C6H6CuN5 (Pmmn): theory against experiment

Volume: calculated: r2SCAN+rVV10 11.47 Å³/atom | lab: 12.19 Å³/atom (100 K, diffraction)